First-principles data

GaAlSb2 (space group R3m) | PET-OMAD-S (machine-learned potential) | cell volume per atom 29 Å³ per atom
MoRe (space group Cmm2), P = 9 GPa | PET-OMAD-S (machine-learned potential) | cell volume per atom 15 Å³ per atom
Bi3Se4Br (space group C2/m) | GGA-PBEsol | cell volume per atom 28 Å³ per atom
NaAgS (space group Pnma), at 8 GPa | SevenNet-0 (machine-learned potential) | cell volume per atom 17 Å³ per atom
Al (space group R-3c) | PET-OMAD-S (machine-learned potential) | cell volume per atom 17 Å³ per atom; vs observed: Al (Fm-3m): volume = 16.41 Å³/atom (diffraction)
CoNi3Ge2Si2 (space group Pm), +1.6% biaxial strain in the (010) plane | GGA-PBE | cell volume per atom 13 Å³ per atom
HfTi6C7 (space group R-3m), P = 12 GPa | LAK | cell volume per atom 10 Å³ per atom
NaSr2CBr (space group P4mm) | PET-OMAD-S (machine-learned potential) | cell volume per atom 30 Å³ per atom
pyrochlore Pb2Ta2O7 (space group Fd-3m), P = 12 GPa | AM05 | cell volume per atom 13 Å³ per atom
ε-Ti2N | GGA-PBE | cell volume per atom 12 Å³ per atom; vs observed: volume = 12.37 Å³/atom (diffraction)
NaRhGe3 (space group I4mm) | GGA-PBEsol | cell volume per atom 19 Å³ per atom
SnSi2O6 (space group C2) | rigid-ion Morse (force field) | cell volume per atom 15 Å³ per atom
KLaCrO4 (space group Cmcm), Amm2-ordered, unlike-pair fraction 78% | CHGNet 0.3.0 (machine-learned potential) (remark: doubtful: it relaxed to a cell whose proportions differ from the given one's by over 8%) | cell volume per atom 14 Å³ per atom
antifluorite Na2Se (space group Fm-3m), +1% uniaxial deformation along [001] | DFT-LDA | cell volume per atom 25 Å³ per atom; vs observed: unstrained Na2Se (Fm-3m): volume = 26.31 Å³/atom (diffraction)
cubic Rb2Se | LAK | cell volume per atom 44 Å³ per atom; vs observed: volume = 42.97 Å³/atom (diffraction)
Ga6Al2P7As (space group P3m1) | GGA-PBEsol | cell volume per atom 20 Å³ per atom